First-principles data

* Ta9Pd25Si2 [Cm, no. 8], dopants on nearby sites: r²SCAN (remark: doubtful) defect–defect interaction energy (negative if attractive) 0.938 eV
* Nb2Au3 [I4/mmm], (110) surface, 6.1 Å film: HSE electron work function 4.40 eV
* epsilon-FeSi-type NiSi, Cd(Ni) center, 1-in-16 replacement: HSE (remark: doubtful: it includes the strain energy of another functional's geometry) energy of substitution 4.51 eV
* Zr2O [P-3m1, no. 164]: r²SCAN atomic volume 16.1 Å³/atom
* UB2C [R-3m, no. 166], S(C) center, 1-in-6 replacement: GGA-PBEsol electronic DOS in a window of about ±0.4 eV centered on the Fermi energy 1.023 states/eV per atom, spin polarization P close to the Fermi level 26.26 %, net spin magnetic moment per cell 7.731 Bohr magnetons, largest local magnetic moment (spin contribution) 1.240 Bohr magnetons
* Be3SeS2 [C2/m, no. 12]: HSE06+D3 mass per unit volume 2.817 g/cm^3, average nearest-neighbor distance 2.101 angstrom, lattice parameter a 6.061 angstrom, b lattice parameter 10.50 angstrom, lattice parameter c 6.306 angstrom, β angle of the conventional unit cell 90.99 deg
* TaGe [P213, no. 198], (001) face, 7.6 Å thick film: HSE12 theoretical band-gap energy 0.00 eV
* monoclinic InVO4 [C2/m, no. 12], Hf(In) center (site 2 of 2), 1-in-4 replacement: r²SCAN lattice parameter a 10.29 angstrom, b lattice parameter 9.441 angstrom, lattice parameter c 7.064 angstrom, average bond length at the dopant site (6 nearest neighbors) 2.098 angstrom, change in average atomic volume -0.275 %
* Ir6Zn5Ge [Cmmm, no. 65], V(Zn)⁰ center (site 3 of 3), 36-atom host supercell, chemical potentials taken from the elemental phases: MACE-MPA-0 (machine-learned potential) E_f 2.07 eV
* Hf6IrSb2 [P31m, no. 157], Ir(Hf)⁰ center (14-fold site), 27-atom simulation cell: optB88-vdW electronic DOS in a window of about ±0.4 eV centered on the Fermi energy 0.672 states/eV per atom
* MgZn2O3 [P-3m1], (10-10) surface, 5.2 Å film: HSE12s theoretical smallest direct gap 1.567 eV [lab value: MgZn2O3 (alloy, P63mc): band gap = 3.99 eV (film, optical transmission)]
* HfCrRuAl [F-43m, no. 216], (110) face, 19.8 Å thick film: mBEEF (remark: doubtful: it includes the strain energy of another functional's geometry) surface formation energy 2.37 J m⁻²
* Rh2NiAl3 [P4/mmm], neutral Al vacancy (14-fold site), 24-atom cell, from the pure elements: LDA (remark: doubtful: it includes the strain energy of another functional's geometry) E_f 2.83 eV
* SbAsO3, V(Sb)⁰ center in a sheet, 30-atom simulation cell: r²SCAN (remark: doubtful) electron affinity χ 5.72 eV
* beta-Nb2C [P-31m]: HISS electronic DOS in a window of about ±0.4 eV centered on the Fermi energy 0.315 states/eV per atom
* L21 CeCu2In, Au(Cu) center, 1-in-16 replacement: GGA-PBEsol energy of substitution -0.61 eV
* SrMoO4 [Cmcm], (100) surface, 7.6 Å film: TASK electron affinity χ 2.49 eV
* K2LiAlP2 [Ibam]: r2SCAN-L ΔHf -0.76 eV/atom
* TaNbC2 [P-6m2, no. 187], Cr(Nb) center, 1-in-8 replacement: GGA-PBEsol (remark: doubtful) net spin magnetic moment per cell 0.345 Bohr magnetons
* NbIrB3 [Cmcm], (001) surface, 4.7 Å film: GGA-PBEsol surface formation energy 3.00 J m⁻²
* CoPt [I41/amd, no. 141], (110) face, 9.2 Å thick film: MS-PBEl electron work function 4.71 eV
* Hf3Zr6Ti3Fe2Se4 [P31m, no. 157]: AM05 (remark: doubtful: it includes the strain energy of another functional's geometry) ΔHf -0.66 eV/atom
* AgSn2Sb [R-3m, no. 166], (11-20) face, 6.3 Å thick film: GGA-PBEsol (remark: doubtful: the cell's symmetry or starting geometry may have kept it from a lower structure) electron work function 4.18 eV
* Mg4Au3Cu [R-3m, no. 166], Pd(Au) center (14-fold site), 1-in-12 replacement: WC (remark: doubtful: it includes the strain energy of another functional's geometry) energy of substitution -0.22 eV
* K2HgTe2 [C2/m, no. 12], (010) face, 7.0 Å thick film: r2SCAN+D3(BJ)-ATM IP 4.98 eV
* Co3PtNi2, (001) slab, thickness ≈ 10 Å, Cu substituted for the outermost Co: HISS (remark: doubtful: the run may have ended in a false, metastable or unconverged electronic or spin state) electronic DOS in a window of about ±0.2 eV centered on the Fermi energy 0.251 states/eV per atom, spin polarization P close to the Fermi level -3.01 %, largest local magnetic moment (spin contribution) 2.155 Bohr magnetons
* 2H-NbS2, Sc(Nb) center, doped with 25% scandium: r2SCAN+D3(BJ) electronic DOS in a window of about ±0.4 eV centered on the Fermi energy 0.671 states/eV per atom
* ZrO2 [C2/m, no. 12], (010) face, 10.4 Å thick film: HSE theoretical band-gap energy 4.86 eV [lab value: bulk ZrO2 (phase not stated): band gap = 5.8 eV (indirect)]
* RbKPtTe2 [Imm2, no. 44]: r²SCAN atomic volume 34.1 Å³/atom
* A-type Y2O3 [P-3m1], Rh substituting for Y, 1 in 12: DD-RSH-CAM theoretical largest Eg near the Fermi energy 5.839 eV, theoretical occupied-unoccupied gap 5.839 eV [lab value: undoped Y2O3 (Ia-3): band gap = 5.6 eV (approximate)]
* La5Sn2O12 [C2/m], As substituting for Sn, 1 in 4: r²SCAN energy of substitution -0.77 eV
* Sc2PbZrO6 [Pmn21], S substituting for O (site 1 of 4), 1 in 24: r²SCAN energy of substitution 3.66 eV